DFT results

Task: estimate the DFT (PBEsol) result for Ni2CoAl4 (R-3m, No. 166).
Answer: heat of formation -0.22 eV/atom

Task: estimate the rev-vdW-DF2 result for Sc2Se (P-3m1).
Answer: heat of formation -1.02 eV/atom

Q: What does r2SCAN meta-GGA give for Rb2Au6SnGe (R3m, No. 160)?
A: The heat of formation is -0.27 eV/atom.

Task: estimate the MS-PBEl result for CsKSb3 (Fmmm) (remark: doubtful: it includes the strain energy of another functional's geometry).
Answer: heat of formation -0.35 eV/atom

Q: What does rev-vdW-DF2 give for TaPt2Ni (I4/mmm, No. 139)?
A: The heat of formation is -0.67 eV/atom.

Task: estimate the PET-OMat-S (machine-learned potential) result for Mg8S5Se2Te (P3m1, No. 156).
Answer: heat of formation -1.28 eV/atom

Task: estimate the MACE-MPA-0 (machine-learned potential) result for NbFeBC (P4/nmm).
Answer: heat of formation -0.26 eV/atom

Task: estimate the DFT (PBEsol) result for Mg2Pt10As3P (C2, No. 5).
Answer: heat of formation -0.33 eV/atom

Q: What does HSE06 hybrid DFT give for Cu2HgGeOTe3 (Cm, No. 8) (remark: doubtful: it includes the strain energy of another functional's geometry)?
A: The heat of formation is -0.28 eV/atom.

Q: What does DFT (PBEsol) give for Sr2Cd2As3 (C2/m, No. 12)?
A: The heat of formation is -0.76 eV/atom.

Q: What does optPBE-vdW give for Zr3Sn (Cmcm) (remark: doubtful: it includes the strain energy of another functional's geometry)?
A: The heat of formation is -0.35 eV/atom.

Task: estimate the DFT (PBEsol) result for Ga7P4Sb3 (R3m, No. 160).
Answer: heat of formation -0.20 eV/atom

Task: estimate the r2SCAN meta-GGA result for VPt (Pm-3m, No. 221).
Answer: heat of formation -0.39 eV/atom

Q: What does DFT (PBEsol) give for CdHgSSe (I-4m2, No. 119)?
A: The heat of formation is -0.38 eV/atom.

Task: estimate the r2SCAN meta-GGA result for PdTeSe (Pmn21, No. 31).
Answer: heat of formation -0.29 eV/atom

Task: estimate the r2SCAN meta-GGA result for LaRu2Zn2C (P4/mmm, No. 123).
Answer: heat of formation -0.35 eV/atom

Task: estimate the DFT-LDA result for Sr2CoH5 (I4mm, No. 107).
Answer: heat of formation -0.72 eV/atom

Q: What does PET-MAD-S 1.6 (machine-learned potential) give for Hf2NbB4 (Immm, No. 71)?
A: The heat of formation is -0.88 eV/atom.

Task: estimate the TM result for FeRh4In5 (P4/mmm, No. 123) (remark: doubtful: it includes the strain energy of another functional's geometry).
Answer: heat of formation -0.38 eV/atom

Q: What does SCAN+rVV10 give for Cd3PtGa3Ge2 (P-62m, No. 189)?
A: The heat of formation is -0.08 eV/atom.

Task: estimate the DFT-LDA result for Ti3Sn2S3Se7 (P3m1) (remark: doubtful: it includes the strain energy of another functional's geometry).
Answer: heat of formation -0.90 eV/atom

Task: estimate the SevenNet-0 (machine-learned potential) result for CuPbF6 (P3, No. 143) (remark: doubtful: it relaxed to a cell whose proportions differ from the given one's by over 8%).
Answer: heat of formation -1.73 eV/atom

Q: What does r2SCAN meta-GGA give for chalcopyrite CuInS2?
A: The heat of formation is -0.65 eV/atom.
When CuInS2 (I-42d) is measured, the formation enthalpy is -222 kJ/mol (give or take 0.034, from 902 to 1,110 K, by Knudsen-cell mass spectrometry).

Task: estimate the DFT (PBEsol) result for Eu6FeCoC8 (P-1, No. 2) (remark: doubtful).
Answer: heat of formation -0.16 eV/atom